{"compound": "NaSnFBr2", "space_group": "P4/mmm", "method": "GGA-PBEsol", "remark": "doubtful: the gap is so narrow that the bands may be inverted", "CBM effective mass [m₀]": 0.48}
{"compound": "Ir3NiGeSi3", "space_group": "Pm", "method": "GGA-PBEsol", "DOS within ~0.2 eV of EF [states/eV per atom]": 0.261}
{"compound": "germanium selenide", "system": "2D sheet, uniaxially strained by +6% along a shortest lattice vector", "method": "HSE06@PBE", "EA [eV]": 3.64}
{"compound": "Fe2Co3Ni3", "space_group": "Pmmm", "method": "GGA-PBEsol", "net spin moment [Bohr magnetons per atom]": 1.50}
{"compound": "ordered Ba0.5Sr0.5TiO3", "space_group": "I4mm", "method": "GGA-PBE", "computed smallest direct gap [eV]": 1.861, "expt.": "Ba0.5Sr0.5TiO3 (alloy, Pm-3m): smallest direct gap = 3.96 eV (film, optical transmittance)"}
{"compound": "BiRuAl2O6", "space_group": "R3", "method": "PET-OMat-S (machine-learned potential)", "B0 [GPa]": 164}
{"compound": "cubic strontium titanate", "space_group": "Pm-3m", "system": "under biaxial strain of +1.5% in the (001) plane", "method": "r²SCANh", "computed energy gap [eV]": 2.85, "expt.": "unstrained SrTiO3 (Pm-3m): band gap = 3.2 eV (298 K)"}
{"compound": "AlBN2", "space_group": "P-4m2", "system": "under biaxial strain of +2% in the (100) plane", "method": "PET-OMAD-S+D3(BJ) (machine-learned potential)", "total energy per atom referenced to zero strain [meV/atom]": 12.93, "average in-plane stress (tensile positive) [GPa]": 12.55}
{"compound": "ordered In0.75Ga0.25P0.5As0.5", "space_group": "Cm", "method": "r²SCAN", "mean atomic volume [A^3/atom]": 25.6}
{"compound": "wurtzite Si0.5Ge0.5", "space_group": "P63mc", "method": "GGA-PBEsol", "computed energy gap [eV]": 0.35, "expt.": "Si0.5Ge0.5 (alloy, amorphous): optical gap = 1.43 eV (film, hydrogenated a-Si,Ge:H, about 50 at.% Ge, magnetron sputtered, Tauc plot)"}
{"compound": "Au6AsPO8", "space_group": "P23", "method": "SevenNet-0 (machine-learned potential)", "mean atomic volume [A^3/atom]": 15.2}
{"compound": "NaC12", "space_group": "P6/mmm", "method": "rev-vdW-DF2", "DOS within ~0.4 eV of EF [states/eV per atom]": 0.135}
{"compound": "ZrSSe", "space_group": "P2/m", "method": "r²SCAN+D3(BJ)", "volumetric mass density [g/cm3]": 4.625, "average nearest-neighbor distance [Å]": 2.605, "a [Å]": 6.045, "b [Å]": 3.726, "unit-cell edge length c [Å]": 6.449, "cell angle beta (conventional cell) [degrees]": 91.13}
{"compound": "In2GaAsSb2", "space_group": "P3m1", "method": "r²SCAN", "remark": "doubtful", "single-crystal elastic constant C13 [GPa]": 26.73, "single-crystal elastic constant C33 [GPa]": 99.67, "single-crystal elastic constant C44 [GPa]": 24.16}
{"compound": "K2TeOF4", "space_group": "Cmcm", "system": "at 4.5 GPa", "method": "r²SCAN", "remark": "doubtful", "hole effective mass (harmonic mean over directions) [m₀]": 5.899}
{"compound": "Co3NiSi8", "space_group": "R-3m", "method": "PET-OMAD-S (machine-learned potential)", "mean atomic volume [A^3/atom]": 12.6}
{"compound": "MnFe2Ni3", "space_group": "Pmmm", "system": "under biaxial strain of -1.5% in the (100) plane", "method": "MEAM (force field)", "total energy per atom referenced to zero strain [meV/atom]": 5.359, "average in-plane stress (tensile positive) [GPa]": -5.035}
{"compound": "AuCoAs2", "space_group": "P-3m1", "system": "+3% biaxial strain in the (10-10) plane", "method": "GGA-PBE", "DOS within ~0.2 eV of EF [states/eV per atom]": 0.771, "⟨vF⟩ [10⁵ m/s]": 3.615, "total energy per atom referenced to zero strain [meV/atom]": 12.49, "average in-plane stress (tensile positive) [GPa]": 3.848}
{"compound": "CdZn2SSe2", "space_group": "P3m1", "system": "at 1 GPa", "method": "GGA-PBEsol", "mean atomic volume [A^3/atom]": 22.8}
{"compound": "RbMg2AsSe", "space_group": "I-4m2", "system": "-0.5% biaxial strain in the (001) plane", "method": "PET-OMAD-S+D3(BJ) (machine-learned potential)", "mean atomic volume [A^3/atom]": 30.4}
{"compound": "bayerite (H3AlO3)", "system": "under biaxial strain of -1% in the (100) plane", "method": "PBE+D3(BJ)", "mean atomic volume [A^3/atom]": 7.1}
{"compound": "B2 CaCd", "space_group": "Pm-3m", "method": "LDA", "DOS within ~0.2 eV of EF [states/eV per atom]": 0.680, "⟨vF⟩ [10⁵ m/s]": 6.747}
{"compound": "ordered Ge0.25Si0.75O2", "space_group": "C2/m", "system": "under biaxial strain of -1% in the (100) plane", "method": "GGA-PBEsol", "εs": 11.3}
{"compound": "Ga3PSb2", "space_group": "C2221", "method": "GGA-PBE", "formation energy from the elements [eV per atom]": -0.21}